Simulation summary

rev-vdW-DF2 run on antimony selenoiodide (space group Pnma), substitutional tellurium on the iodine site, 25% Te finished: calculated maximum gap around the Fermi energy = 0.988 eV, calculated electronic gap between occupied and empty levels = 0.000 eV [expt.: SbSeI (Pnma): optical gap 1.7 eV (from a Tauc plot for direct transitions, at an unstated temperature, by diffuse reflectance, on a powder)]
r2SCAN run on (0 0 1)-oriented InGaAl₂O₆ surface (space group C2/c), 5.2 Å film finished: surface energy γ = 1.2 J m⁻²
MGGAC run on CoTcCl₆ (space group P3̄1m) finished: largest local magnetic moment (spin contribution) = 2.629 μB
r2SCAN+SOC run on Pd₄Cu₃As (space group I4/mmm), neutral palladium-on-arsenic antisite defect, 32-atom cell finished: average DOS within approximately ±0.4 eV of the Fermi level = 0.378 states/eV per atom
GAM run on Cs₃NbO₈ (space group I4̄2m), neutral vacancy on the cesium sublattice (8-fold site), 24-atom cell, from the pure elements (remark: doubtful: it includes the strain energy of another functional's geometry) finished: defect formation enthalpy ΔH_f = 3.3 eV
HSE06 run on Ti₁₀Sn₇ (space group P3̄1m), substitutional vanadium on the titanium site (14-fold site), 1 in 20 finished: ΔE_sub = 0.5 eV
PBEsol run on tetragonal spinel GeCu₂O₄, substitutional zinc on the copper site, 1 in 8 (remark: not the ground state; doubtful: it relaxed to a cell whose proportions differ from the given one's by over 8%) finished: average DOS within approximately ±0.4 eV of the Fermi level = 0.240 states/eV per atom, spin polarization ratio near the Fermi energy = -5.07 %, net spin magnetisation per cell = 6.473 μB, largest local magnetic moment (spin contribution) = 0.613 μB
HSE06 run on MnRhCoSi (space group F4̄3m) finished: average DOS within approximately ±0.2 eV of the Fermi level = 0.213 states/eV per atom, spin polarization ratio near the Fermi energy = 61.33 %, largest local magnetic moment (spin contribution) = 3.777 μB
r2SCAN0 run on PbSi₄O₉ (space group P6̄c2) finished: calculated VBM–CBM gap = 5.8 eV
r2SCAN run on NpSbSe (space group P4/nmm), neutral nitrogen interstitial defect, 24-atom cell, from the pure elements (remark: doubtful: it includes the strain energy of another functional's geometry) finished: defect formation enthalpy ΔH_f = 0.3 eV
GAM run on Ti3Fe4P4 (space group Immm) finished: average DOS within approximately ±0.4 eV of the Fermi level = 0.788 states/eV per atom
PBEsol run on ScRu2Bi (space group Fm-3m), (110) surface, 9.1 Å film finished: E_vac − E_F = 4.1 eV
HISS run on HfZr₃Ta₂N₆ (space group Cm), neutral zirconium-on-tantalum antisite defect (site 2 of 2), 36-atom cell finished: average DOS within approximately ±0.4 eV of the Fermi level = 0.254 states/eV per atom
HSE06 run on Y2TeSe2 (space group C2/m) finished: calculated VBM–CBM gap = 1.3 eV
HSE06 run on Li4BaAs2 (space group R-3m), (10-11) surface, 11.4 Å film finished: electron affinity (EA) = 1.7 eV
r2SCAN run on Y2Ge3N4O3, (100) film, about 8 Å thick (on the ordered crystal's own axes), with As for the outermost N finished: calculated VBM–CBM gap = 0.6 eV
HSE12s run on HfNbCoSi₂ (space group C2/m), substitutional gallium on the silicon site (next to 3 Co, 4 Hf, 1 Nb and 1 Si), 1 in 12 finished: average DOS within approximately ±0.4 eV of the Fermi level = 0.370 states/eV per atom
r2SCAN+D4 run on In₅AlAs₄Sb₂ (space group P3m1), neutral fluorine interstitial defect, 36-atom cell, from the pure elements (remark: doubtful: it includes the strain energy of another functional's geometry) finished: defect formation enthalpy ΔH_f = -2.7 eV
PET-OMat-S+D3(BJ) (machine-learned potential) run on VTeI (space group P21/m) finished: K_0 = 34 GPa
r2SCAN+rVV10 run on (0 0 1)-oriented CoTi₂S₄ surface (space group C2/m), 5.1 Å film finished: average DOS within approximately ±0.2 eV of the Fermi level = 0.467 states/eV per atom
r2SCAN run on (1 1 0)-oriented vanadium dioxide surface (space group Cmcm), 9.3 Å film finished: largest local magnetic moment (spin contribution) = 1.173 μB
HSE06 run on Mg₉LaY₂ (space group R3̄m), substitutional potassium on the lanthanum site, 1 in 4 finished: average DOS within approximately ±0.4 eV of the Fermi level = 0.678 states/eV per atom
TASK run on (101̄0)-oriented CaSn₂Te₃ surface (space group P3̄m1), 15.4 Å film finished: ionization potential (IP) = 4.8 eV
PBEsol run on (0 1 0)-oriented Sr₂GeNAs surface (space group P2₁/m), 3.9 Å film finished: ionization potential (IP) = 3.6 eV